First-principles data

formula	space group	system	observed	functional	remark	result
LaSc2In3	P4/mmm	-	-	DFT-PBEsol	-	electronic DOS in a window of about ±0.2 eV centered on the Fermi energy 0.639 states/eV per atom; polycrystalline shear modulus in the Voigt-Reuss-Hill approximation 27.26 GPa; VRH Young's modulus 71.75 GPa; elastic tensor component C11 72.59 GPa; elastic tensor component C12 60.46 GPa; elastic tensor component C13 57.77 GPa
ordered LaCuSb0.5P0.5	P-6m2, #187	same cell size and shape as La2Pt2SbP	-	HISS	-	electronic DOS in a window of about ±0.2 eV centered on the Fermi energy 0.735 states/eV per atom
AlRh	I41/amd, #141	same cell size and shape as AlCu	-	HISS	-	electronic DOS in a window of about ±0.2 eV centered on the Fermi energy 0.512 states/eV per atom; avg. Fermi velocity vF 5.440 10⁵ m/s
TiP-type ZrAs	P63/mmc, #194	-	-	DFT (LDA)	-	electronic DOS in a window of about ±0.2 eV centered on the Fermi energy 0.296 states/eV per atom
Nb2VMn3	P4/mmm, #123	(110) plane strained biaxially by +3%, remaining dimensions unchanged	-	DFT (r2SCAN)	-	electronic DOS in a window of about ±0.2 eV centered on the Fermi energy 0.295 states/eV per atom; energy difference ΔE with respect to the unstrained lattice 37.68 meV atom⁻¹; mean in-plane stress (negative in compression) 14.02 GPa
Na2Cu2ZrTe4	C2/m, #12	-	-	DFT (r2SCAN)	-	electronic DOS in a window of about ±0.2 eV centered on the Fermi energy 0.115 states/eV per atom
TaWSe2Te2	P3m1	-	-	MS-PBEl	-	electronic DOS in a window of about ±0.2 eV centered on the Fermi energy 0.494 states/eV per atom
BaPt4Ga	F-43m	-	-	DFT-PBEsol	-	electronic DOS in a window of about ±0.2 eV centered on the Fermi energy 0.289 states/eV per atom
Heusler FeCo2Ge	Fm-3m, #225	-	-	HISS	-	electronic DOS in a window of about ±0.2 eV centered on the Fermi energy 0.112 states/eV per atom; spin polarization around the Fermi energy 90.49 %; largest local spin magnetic moment μ_spin 3.360 μ_B
BaNiCuSi	P-6m2, #187	-	-	SCAN	-	electronic DOS in a window of about ±0.2 eV centered on the Fermi energy 0.519 states/eV per atom
CaNi3ZnAl	P2/m	-0.5% uniaxial strain along [100]	-	HISS	-	electronic DOS in a window of about ±0.2 eV centered on the Fermi energy 0.360 states/eV per atom; energy difference ΔE with respect to the unstrained lattice 0.124 meV atom⁻¹; uniaxial tensile stress (negative in compression) -0.598 GPa
V2Pd	P4/nmm, #129	under 2 GPa	-	hybrid DFT (HSE06)	-	electronic DOS in a window of about ±0.2 eV centered on the Fermi energy 0.611 states/eV per atom
KRhF6	R-3, #148	-	-	BLYP	-	electronic DOS in a window of about ±0.2 eV centered on the Fermi energy 0.920 states/eV per atom; spin polarization around the Fermi energy -100 %; largest local spin magnetic moment μ_spin 1.184 μ_B
Ta2MoCO2	Pm, #6	same cell size and shape as Ta2MoCN2	-	hybrid DFT (HSE06)	-	electronic DOS in a window of about ±0.2 eV centered on the Fermi energy 0.453 states/eV per atom
WRu4Al3	I4/mmm, #139	-2.25% strain applied along the [100] axis	-	hybrid DFT (HSE06)	-	electronic DOS in a window of about ±0.2 eV centered on the Fermi energy 0.201 states/eV per atom; uniaxial tensile stress (negative in compression) -8.832 GPa
LaYRhGe	Amm2	-	-	mBEEF	-	electronic DOS in a window of about ±0.2 eV centered on the Fermi energy 0.613 states/eV per atom; avg. Fermi velocity vF 3.290 10⁵ m/s
W4AlGe	I422, #97	-	-	DFT (LDA)	-	electronic DOS in a window of about ±0.2 eV centered on the Fermi energy 0.640 states/eV per atom
ZrCu2Sn2	I4/mmm, #139	-	-	r²SCAN+SOC	-	electronic DOS in a window of about ±0.2 eV centered on the Fermi energy 0.377 states/eV per atom
V4SnN2O	P-6m2	on the lattice of Ti4SnN2O	-	DFT-PBEsol	-	electronic DOS in a window of about ±0.2 eV centered on the Fermi energy 1.029 states/eV per atom
V2CGe	R3m	-	-	HSE12	-	electronic DOS in a window of about ±0.2 eV centered on the Fermi energy 0.371 states/eV per atom; avg. Fermi velocity vF 3.032 10⁵ m/s
Sc2Pd2HgAu	Amm2, #38	-	-	hybrid DFT (HSE06)	-	electronic DOS in a window of about ±0.2 eV centered on the Fermi energy 0.382 states/eV per atom
Pt	R-3m	-	Pt (Fm-3m): plasma energy = 6.6 eV (300 K, infrared Drude fit), plasma energy = 5.15 eV (Drude fit by eye to infrared optical constants)	DFT (r2SCAN)	-	electronic DOS in a window of about ±0.2 eV centered on the Fermi energy 1.712 states/eV per atom; avg. Fermi velocity vF 3.749 10⁵ m/s; direction-averaged Drude plasma frequency 7.610 eV; free-carrier plasma energy in the ab plane 8.136 eV; Drude plasma energy ħω_p along the c axis 6.431 eV; directionally averaged resistivity–mean free path product 4.439 10⁻¹⁶ Ω m²
Zr4NiPd	I422	-	-	WC	-	electronic DOS in a window of about ±0.2 eV centered on the Fermi energy 1.168 states/eV per atom
CdBePH	P3m1, #156	-	-	DFT-PBEsol	-	electronic DOS in a window of about ±0.2 eV centered on the Fermi energy 0.171 states/eV per atom; avg. Fermi velocity vF 4.931 10⁵ m/s; polycrystalline shear modulus in the Voigt-Reuss-Hill approximation 23.47 GPa; VRH Young's modulus 63.16 GPa; elastic tensor component C11 128.4 GPa; elastic tensor component C12 85.12 GPa
Ca5Mg	P-62m, #189	-	-	DFT-PBEsol	doubtful: the average over energy may be far from the value at the Fermi level itself, and can even change the other way	electronic DOS in a window of about ±0.2 eV centered on the Fermi energy 1.008 states/eV per atom
Li5AgCu4	Cmmm	-0.75% uniaxial strain along [100]	-	DFT-PBEsol	-	electronic DOS in a window of about ±0.2 eV centered on the Fermi energy 0.315 states/eV per atom
K2HfRuO6	Fm-3m, #225	-	-	DFT-PBEsol	-	electronic DOS in a window of about ±0.2 eV centered on the Fermi energy 0.487 states/eV per atom; spin polarization around the Fermi energy 5.28 %; largest local spin magnetic moment μ_spin 0.108 μ_B
SnGe2Se6	C2/m, #12	same cell size and shape as SnPt2Se6	-	DFT (LDA)	-	electronic DOS in a window of about ±0.2 eV centered on the Fermi energy 0.419 states/eV per atom
HfTi2C2	R-3m, #166	-	-	r²SCAN-L	-	electronic DOS in a window of about ±0.2 eV centered on the Fermi energy 0.609 states/eV per atom
YNbSi	P4/nmm, #129	-	-	HISS	-	electronic DOS in a window of about ±0.2 eV centered on the Fermi energy 0.876 states/eV per atom
Zr6InSi	Pm-3, #200	-	-	DFT (r2SCAN)	-	electronic DOS in a window of about ±0.2 eV centered on the Fermi energy 1.239 states/eV per atom
BaCaMg	Imma, #74	-	-	DFT (LDA)	-	electronic DOS in a window of about ±0.2 eV centered on the Fermi energy 1.261 states/eV per atom